DFT results

| Compound | Space group | Case | Functional | Result | measured |
|---|---|---|---|---|---|
| orthorhombic LuSc₂O₃Cl₃ | Pmmn, No. 59 | - | r²SCAN+rVV10, harmonic | lowest zone-center optical phonon frequency from r2SCAN (imaginary modes shown as negative) 56 1/cm; highest Γ-point phonon frequency without LO-TO splitting (r2SCAN) 677 1/cm; lowest phonon frequency at cell-doubling wave vectors from r2SCAN (negative values denote imaginary modes) 22 1/cm; largest-magnitude imaginary frequency in the r2SCAN phonon spectrum (shown as negative, 0 if none) 0 1/cm; highest phonon frequency calculated with r2SCAN 677 1/cm; mean vibrational frequency from the r²SCAN functional 284 1/cm | - |
| trigonal CuScS₂ | P3m1, No. 156 | - | r²SCAN, harmonic | lowest zone-center optical phonon frequency from r2SCAN (imaginary modes shown as negative) 100 1/cm; highest Γ-point phonon frequency without LO-TO splitting (r2SCAN) 371 1/cm; lowest phonon frequency at cell-doubling wave vectors from r2SCAN (negative values denote imaginary modes) 49 1/cm; largest-magnitude imaginary frequency in the r2SCAN phonon spectrum (shown as negative, 0 if none) 0 1/cm; highest phonon frequency calculated with r2SCAN 400 1/cm; mean vibrational frequency from the r²SCAN functional 210 1/cm | - |
| TiH3 | P63/mmc | - | r²SCAN, harmonic | lowest zone-center optical phonon frequency from r2SCAN (imaginary modes shown as negative) 173 1/cm; highest Γ-point phonon frequency without LO-TO splitting (r2SCAN) 1546 1/cm; lowest phonon frequency at cell-doubling wave vectors from r2SCAN (negative values denote imaginary modes) 114 1/cm; largest-magnitude imaginary frequency in the r2SCAN phonon spectrum (shown as negative, 0 if none) -127 1/cm; highest phonon frequency calculated with r2SCAN 1624 1/cm | - |
| cubic ordered Sr₀.₇₅Ca₀.₂₅O | Pm3̄m, No. 221 | - | r²SCAN+rVV10, harmonic | lowest zone-center optical phonon frequency from r2SCAN (imaginary modes shown as negative) 105 1/cm; highest Γ-point phonon frequency without LO-TO splitting (r2SCAN) 351 1/cm; lowest phonon frequency at cell-doubling wave vectors from r2SCAN (negative values denote imaginary modes) 93 1/cm; largest-magnitude imaginary frequency in the r2SCAN phonon spectrum (shown as negative, 0 if none) 0 1/cm; highest phonon frequency calculated with r2SCAN 501 1/cm; mean vibrational frequency from the r²SCAN functional 236 1/cm | - |
| BaCu2O2 | C222 | - | r²SCAN, harmonic | lowest zone-center optical phonon frequency from r2SCAN (imaginary modes shown as negative) 29 1/cm; highest Γ-point phonon frequency without LO-TO splitting (r2SCAN) 613 1/cm; lowest phonon frequency at cell-doubling wave vectors from r2SCAN (negative values denote imaginary modes) -6 1/cm; highest phonon frequency calculated with r2SCAN 658 1/cm | - |
| tetragonal La₄Nb₂N₇ | P4/mmm, No. 123 | - | r²SCAN, harmonic | lowest zone-center optical phonon frequency from r2SCAN (imaginary modes shown as negative) 24 1/cm; highest Γ-point phonon frequency without LO-TO splitting (r2SCAN) 752 1/cm; lowest phonon frequency at cell-doubling wave vectors from r2SCAN (negative values denote imaginary modes) -78 1/cm; largest-magnitude imaginary frequency in the r2SCAN phonon spectrum (shown as negative, 0 if none) -78 1/cm; highest phonon frequency calculated with r2SCAN 886 1/cm | - |
| tetragonal BaPa₂O₆ | P4/mmm, No. 123 | - | r²SCAN, harmonic | lowest zone-center optical phonon frequency from r2SCAN (imaginary modes shown as negative) 74 1/cm; highest Γ-point phonon frequency without LO-TO splitting (r2SCAN) 731 1/cm; lowest phonon frequency at cell-doubling wave vectors from r2SCAN (negative values denote imaginary modes) 23 1/cm; largest-magnitude imaginary frequency in the r2SCAN phonon spectrum (shown as negative, 0 if none) 0 1/cm; highest phonon frequency calculated with r2SCAN 816 1/cm; mean vibrational frequency from the r²SCAN functional 258 1/cm | - |
| beta-Li₃N | - | - | r²SCAN, harmonic | lowest zone-center optical phonon frequency from r2SCAN (imaginary modes shown as negative) 237 1/cm; highest Γ-point phonon frequency without LO-TO splitting (r2SCAN) 628 1/cm; lowest phonon frequency at cell-doubling wave vectors from r2SCAN (negative values denote imaginary modes) 81 1/cm; largest-magnitude imaginary frequency in the r2SCAN phonon spectrum (shown as negative, 0 if none) -68 1/cm; highest phonon frequency calculated with r2SCAN 706 1/cm | - |
| tetragonal Ti₂Os | I4/mmm, No. 139 | - | r²SCAN+rVV10, harmonic | lowest zone-center optical phonon frequency from r2SCAN (imaginary modes shown as negative) 211 1/cm; highest Γ-point phonon frequency without LO-TO splitting (r2SCAN) 360 1/cm; lowest phonon frequency at cell-doubling wave vectors from r2SCAN (negative values denote imaginary modes) 93 1/cm; largest-magnitude imaginary frequency in the r2SCAN phonon spectrum (shown as negative, 0 if none) 0 1/cm; highest phonon frequency calculated with r2SCAN 360 1/cm; mean vibrational frequency from the r²SCAN functional 205 1/cm | - |
| cubic LiCuS | F4̄3m, No. 216 | - | r²SCAN, harmonic | lowest zone-center optical phonon frequency from r2SCAN (imaginary modes shown as negative) 153 1/cm; highest Γ-point phonon frequency without LO-TO splitting (r2SCAN) 381 1/cm; lowest phonon frequency at cell-doubling wave vectors from r2SCAN (negative values denote imaginary modes) 82 1/cm; largest-magnitude imaginary frequency in the r2SCAN phonon spectrum (shown as negative, 0 if none) 0 1/cm; highest phonon frequency calculated with r2SCAN 437 1/cm; mean vibrational frequency from the r²SCAN functional 235 1/cm | - |
| hexagonal Mn(OH)₃ | P6₃, No. 173 | - | r²SCAN+rVV10, harmonic | lowest zone-center optical phonon frequency from r2SCAN (imaginary modes shown as negative) -123 1/cm; highest Γ-point phonon frequency without LO-TO splitting (r2SCAN) 3504 1/cm; lowest phonon frequency at cell-doubling wave vectors from r2SCAN (negative values denote imaginary modes) -75 1/cm; largest-magnitude imaginary frequency in the r2SCAN phonon spectrum (shown as negative, 0 if none) -123 1/cm; highest phonon frequency calculated with r2SCAN 3509 1/cm | - |
| MgReH9 | R3 | - | r²SCAN+rVV10, harmonic | lowest zone-center optical phonon frequency from r2SCAN (imaginary modes shown as negative) 153 1/cm; highest Γ-point phonon frequency without LO-TO splitting (r2SCAN) 2140 1/cm; lowest phonon frequency at cell-doubling wave vectors from r2SCAN (negative values denote imaginary modes) 20 1/cm; largest-magnitude imaginary frequency in the r2SCAN phonon spectrum (shown as negative, 0 if none) 0 1/cm; highest phonon frequency calculated with r2SCAN 2141 1/cm; mean vibrational frequency from the r²SCAN functional 989 1/cm | - |
| monoclinic Tm(OH)₃ | Cc, No. 9 | - | r²SCAN, harmonic | lowest zone-center optical phonon frequency from r2SCAN (imaginary modes shown as negative) -137 1/cm; highest Γ-point phonon frequency without LO-TO splitting (r2SCAN) 3742 1/cm; lowest phonon frequency at cell-doubling wave vectors from r2SCAN (negative values denote imaginary modes) -148 1/cm; largest-magnitude imaginary frequency in the r2SCAN phonon spectrum (shown as negative, 0 if none) -148 1/cm; highest phonon frequency calculated with r2SCAN 3748 1/cm | - |
| tetragonal SrGeN₂ | I4̄2d, No. 122 | - | r²SCAN, harmonic | lowest zone-center optical phonon frequency from r2SCAN (imaginary modes shown as negative) 128 1/cm; highest Γ-point phonon frequency without LO-TO splitting (r2SCAN) 784 1/cm; lowest phonon frequency at cell-doubling wave vectors from r2SCAN (negative values denote imaginary modes) -50 1/cm; largest-magnitude imaginary frequency in the r2SCAN phonon spectrum (shown as negative, 0 if none) -50 1/cm; highest phonon frequency calculated with r2SCAN 805 1/cm | - |
| trigonal KAsF₆ | P3̄1c, No. 163 | - | r²SCAN, harmonic | lowest zone-center optical phonon frequency from r2SCAN (imaginary modes shown as negative) -26 1/cm; highest Γ-point phonon frequency without LO-TO splitting (r2SCAN) 734 1/cm; lowest phonon frequency at cell-doubling wave vectors from r2SCAN (negative values denote imaginary modes) -31 1/cm; largest-magnitude imaginary frequency in the r2SCAN phonon spectrum (shown as negative, 0 if none) -31 1/cm; highest phonon frequency calculated with r2SCAN 735 1/cm | KAsF6 (R-3): highest zone-centre phonon 703 cm⁻¹ (powder, infrared absorption) |
| tetragonal RbOH·2H₂O | P4mm, No. 99 | - | r²SCAN+rVV10, harmonic | lowest zone-center optical phonon frequency from r2SCAN (imaginary modes shown as negative) 89 1/cm; highest Γ-point phonon frequency without LO-TO splitting (r2SCAN) 3799 1/cm; lowest phonon frequency at cell-doubling wave vectors from r2SCAN (negative values denote imaginary modes) 47 1/cm; largest-magnitude imaginary frequency in the r2SCAN phonon spectrum (shown as negative, 0 if none) 0 1/cm; highest phonon frequency calculated with r2SCAN 3801 1/cm; mean vibrational frequency from the r²SCAN functional 1048 1/cm | - |
| layered α-LiAlO₂ | - | element: Li | r²SCAN, harmonic | lowest zone-center optical phonon frequency from r2SCAN (imaginary modes shown as negative) 258 1/cm; highest Γ-point phonon frequency without LO-TO splitting (r2SCAN) 733 1/cm; lowest phonon frequency at cell-doubling wave vectors from r2SCAN (negative values denote imaginary modes) 110 1/cm; largest-magnitude imaginary frequency in the r2SCAN phonon spectrum (shown as negative, 0 if none) 0 1/cm; highest phonon frequency calculated with r2SCAN 856 1/cm; mean vibrational frequency from the r²SCAN functional 459 1/cm | - |
| K2Sr(OH)2Se·6H2O | P4mm | - | r²SCAN+rVV10, harmonic | lowest zone-center optical phonon frequency from r2SCAN (imaginary modes shown as negative) 51 1/cm; highest Γ-point phonon frequency without LO-TO splitting (r2SCAN) 3821 1/cm; lowest phonon frequency at cell-doubling wave vectors from r2SCAN (negative values denote imaginary modes) 26 1/cm; largest-magnitude imaginary frequency in the r2SCAN phonon spectrum (shown as negative, 0 if none) 0 1/cm; highest phonon frequency calculated with r2SCAN 3822 1/cm; mean vibrational frequency from the r²SCAN functional 1015 1/cm | - |
| tetragonal LiBF₄ | I4₁/a, No. 88 | - | r²SCAN+rVV10, harmonic | lowest zone-center optical phonon frequency from r2SCAN (imaginary modes shown as negative) 81 1/cm; highest Γ-point phonon frequency without LO-TO splitting (r2SCAN) 1133 1/cm; lowest phonon frequency at cell-doubling wave vectors from r2SCAN (negative values denote imaginary modes) 38 1/cm; largest-magnitude imaginary frequency in the r2SCAN phonon spectrum (shown as negative, 0 if none) 0 1/cm; highest phonon frequency calculated with r2SCAN 1180 1/cm; mean vibrational frequency from the r²SCAN functional 455 1/cm | - |
| cubic MgCl₂ | Pa3̄, No. 205 | - | r²SCAN, harmonic | lowest zone-center optical phonon frequency from r2SCAN (imaginary modes shown as negative) 93 1/cm; highest Γ-point phonon frequency without LO-TO splitting (r2SCAN) 295 1/cm; lowest phonon frequency at cell-doubling wave vectors from r2SCAN (negative values denote imaginary modes) 69 1/cm; largest-magnitude imaginary frequency in the r2SCAN phonon spectrum (shown as negative, 0 if none) 0 1/cm; highest phonon frequency calculated with r2SCAN 357 1/cm; mean vibrational frequency from the r²SCAN functional 188 1/cm | - |
| NaAuS2 | P4/mbm | element: Na | r²SCAN, harmonic | lowest zone-center optical phonon frequency from r2SCAN (imaginary modes shown as negative) -32 1/cm; highest Γ-point phonon frequency without LO-TO splitting (r2SCAN) 335 1/cm; lowest phonon frequency at cell-doubling wave vectors from r2SCAN (negative values denote imaginary modes) -21 1/cm; largest-magnitude imaginary frequency in the r2SCAN phonon spectrum (shown as negative, 0 if none) -32 1/cm; highest phonon frequency calculated with r2SCAN 352 1/cm | - |
| tetragonal TeO₂ | P4̄2₁m, No. 113 | - | r²SCAN+rVV10, harmonic | lowest zone-center optical phonon frequency from r2SCAN (imaginary modes shown as negative) 91 1/cm; highest Γ-point phonon frequency without LO-TO splitting (r2SCAN) 787 1/cm; lowest phonon frequency at cell-doubling wave vectors from r2SCAN (negative values denote imaginary modes) 28 1/cm; largest-magnitude imaginary frequency in the r2SCAN phonon spectrum (shown as negative, 0 if none) 0 1/cm; highest phonon frequency calculated with r2SCAN 810 1/cm; mean vibrational frequency from the r²SCAN functional 327 1/cm | TeO2 (P43212): highest zone-centre phonon 786 cm⁻¹ (single crystal, 85 K, Raman scattering) |
| Na5Al3F14 | P4/mnc | - | r²SCAN+rVV10, harmonic | lowest zone-center optical phonon frequency from r2SCAN (imaginary modes shown as negative) -17 1/cm; highest Γ-point phonon frequency without LO-TO splitting (r2SCAN) 722 1/cm; lowest phonon frequency at cell-doubling wave vectors from r2SCAN (negative values denote imaginary modes) 11 1/cm; largest-magnitude imaginary frequency in the r2SCAN phonon spectrum (shown as negative, 0 if none) -17 1/cm; highest phonon frequency calculated with r2SCAN 738 1/cm | - |
| K3Bi2(PO4)3 | P-3 | element: Bi | r²SCAN, harmonic | lowest zone-center optical phonon frequency from r2SCAN (imaginary modes shown as negative) 18 1/cm; highest Γ-point phonon frequency without LO-TO splitting (r2SCAN) 1161 1/cm; lowest phonon frequency at cell-doubling wave vectors from r2SCAN (negative values denote imaginary modes) -23 1/cm; largest-magnitude imaginary frequency in the r2SCAN phonon spectrum (shown as negative, 0 if none) -23 1/cm; highest phonon frequency calculated with r2SCAN 1171 1/cm | - |